{"compound": "Ga2CuBa", "space_group": "Cmcm", "method": "PBEsol", "calculated band gap [eV]": 0.0}
{"compound": "Ti5Ge3", "space_group": "P-31m", "system": "gallium incorporated on the germanium sublattice (GaGe), site fraction 1/18", "method": "vdW-DF3-opt1", "remark": "doubtful: it includes the strain energy of another functional's geometry", "substitution energy [eV]": 0.7}
{"compound": "ScPd4ZnGa2", "space_group": "Immm", "method": "optB88-vdW", "density of states within about 0.4 eV of the Fermi level [states/eV per atom]": 0.377}
{"compound": "SnS2", "space_group": "I41/amd", "system": "sodium incorporated on the tin sublattice (NaSn), site fraction 1/8", "method": "PBEsol", "calculated gap between filled and empty levels [eV]": 0.000}
{"compound": "Ni2PdCo3", "space_group": "P4/mmm", "system": "(101) surface, film thickness 4.9 Å", "method": "PBEsol", "mean distance to the nearest neighbour [Å]": 2.332, "distance between the film's outermost nuclei [Å]": 3.906, "shortest distance between two atoms [Å]": 2.183}
{"compound": "Sb2SeTe2", "space_group": "P-1", "method": "PET-OMAD-S+D3(BJ) (machine-learned potential)", "remark": "without LO-TO splitting", "highest zone-center phonon frequency [cm⁻¹]": 177, "lab value": "Sb2SeTe2 (rhombohedral tetradymite-type, R-3m): highest zone-centre phonon 168 cm⁻¹ (300 K, polarised micro-Raman)"}
{"compound": "CrCdTlCl6", "space_group": "P312", "system": "(11-20) surface, film thickness 9.7 Å", "method": "HSE06", "calculated band gap [eV]": 3.0}
{"compound": "Ni2Co3Fe", "space_group": "C2/m", "method": "MEAM (force field)", "bulk modulus [GPa]": 213}
{"compound": "HgK2Cl4", "space_group": "C2/m", "system": "(010) surface, film thickness 4.2 Å", "method": "r2SCAN", "electron affinity [eV]": 3.4}
{"compound": "tetragonal TiSrO3", "space_group": "I4/mcm", "system": "gold incorporated on the titanium sublattice (AuTi), site fraction 1/8", "method": "PBEsol", "remark": "doubtful", "net spin moment of the cell [μB]": 0.111, "largest spin moment on one atom [μB]": 0.043}
{"compound": "LiSnS2", "space_group": "R-3m", "method": "CHGNet 0.3.0 (machine-learned potential)", "volume [Å³ per atom]": 20}
{"compound": "Ti2Co2Al", "space_group": "P4/mbm", "system": "(100) surface, 13.5 Å film", "method": "MACE-MPA-0 (machine-learned potential)", "surface energy [J/m²]": 2.2}
{"compound": "CuRhTi", "space_group": "I4mm", "system": "(110) surface, film thickness 4.4 Å", "method": "vdW-DF3-opt2", "remark": "doubtful: it includes the strain energy of another functional's geometry", "surface energy [J/m²]": 2.0}
{"compound": "Ti6Ta2Mo", "space_group": "P-3", "system": "neutral Ti-on-Ta antisite, 27-atom cell", "method": "r²SCAN+SOC", "density of states within about 0.4 eV of the Fermi level [states/eV per atom]": 1.043}
{"compound": "Ga2InAs3", "space_group": "C2", "system": "(100) surface, film thickness 6.1 Å", "method": "SG4", "remark": "doubtful: it includes the strain energy of another functional's geometry", "surface energy [J/m²]": 0.6}
{"compound": "Ga7P2As3Sb2", "space_group": "P1", "system": "neutral antimony-site vacancy (VSb) (site 1 of 2), 28-atom simulation cell, with respect to the elemental phases", "method": "r2SCAN", "formation energy [eV]": 3.0}
{"compound": "AlCoIrHf", "space_group": "F-43m", "system": "(110) surface, film thickness 8.7 Å", "method": "optB86b-vdW", "work function [eV]": 4.4}
{"compound": "SnAg8Sc10Si", "space_group": "I4/mmm", "method": "vdW-DF3-opt2", "remark": "doubtful: it includes the strain energy of another functional's geometry", "formation energy [eV per atom]": -0.4}
{"compound": "Ni2In-type CoMnGe", "system": "lead incorporated on the manganese sublattice (PbMn), site fraction 1/12", "method": "r²SCAN+rVV10", "density of states within about 0.4 eV of the Fermi level [states/eV per atom]": 0.512, "spin polarisation near the Fermi level [%]": -19.51, "net spin moment of the cell [μB]": 47.65, "largest spin moment on one atom [μB]": 3.839}
{"compound": "GaAgSc2", "space_group": "P4/mmm", "system": "(110) surface, film thickness 4.7 Å", "method": "LDA", "density of states within about 0.2 eV of the Fermi level [states/eV per atom]": 1.259}
{"compound": "CdMgS2", "space_group": "Cm", "method": "TASK", "calculated band gap [eV]": 3.8}
{"compound": "Ti4C2SSe", "space_group": "P-6m2", "method": "r²SCAN+SOC", "density of states within about 0.4 eV of the Fermi level [states/eV per atom]": 0.312}
{"compound": "Pt2ScY", "space_group": "P21/m", "method": "r²SCAN+SOC", "density of states within about 0.4 eV of the Fermi level [states/eV per atom]": 0.500}
{"compound": "HgAg2O4", "space_group": "I41/a", "method": "HSE06", "calculated widest gap near the Fermi level [eV]": 2.022, "calculated gap between filled and empty levels [eV]": 2.022}
{"compound": "hexagonal SnTi3", "system": "gallium incorporated on the tin sublattice (GaSn), site fraction 1/6", "method": "vdW-DF", "density of states within about 0.4 eV of the Fermi level [states/eV per atom]": 1.201}
{"compound": "Ti5Se4", "space_group": "I4/m", "system": "(001) surface, film thickness 6.9 Å", "method": "BEEF-vdW", "density of states within about 0.2 eV of the Fermi level [states/eV per atom]": 1.176}
{"compound": "2H beta-GaSe", "system": "iron incorporated on the selenium sublattice (FeSe), site fraction 1/16", "method": "r²SCAN+D3(BJ)", "remark": "doubtful: the moment doesn't fit the electron count, so bands are partly filled on this k-mesh", "net spin moment of the cell [μB]": 3.126, "largest spin moment on one atom [μB]": 3.137}
{"compound": "MgCrO3", "space_group": "R-3", "system": "Bi substituting for Cr, 1 in 8", "method": "r2SCAN", "density of states within about 0.4 eV of the Fermi level [states/eV per atom]": 0.241, "spin polarisation near the Fermi level [%]": 100, "net spin moment of the cell [μB]": 15, "largest spin moment on one atom [μB]": 2.317}
{"compound": "HfZrTi3N5", "space_group": "R3m", "system": "neutral H interstitial, 40-atom cell", "method": "r2SCAN", "largest shift of a host atom [Å]": 0.128}
{"compound": "AlZn7", "space_group": "Fm-3m", "method": "r2SCAN", "lattice constant a [Å]": 7.759}
{"compound": "InRh3Mg2", "space_group": "Cmmm", "system": "(100) surface, film thickness 11.0 Å", "method": "BEEF-vdW", "density of states within about 0.2 eV of the Fermi level [states/eV per atom]": 0.515}
{"compound": "Sn4Zn4Ca3Ba", "space_group": "Cm", "method": "PBEsol", "formation energy [eV per atom]": -0.5}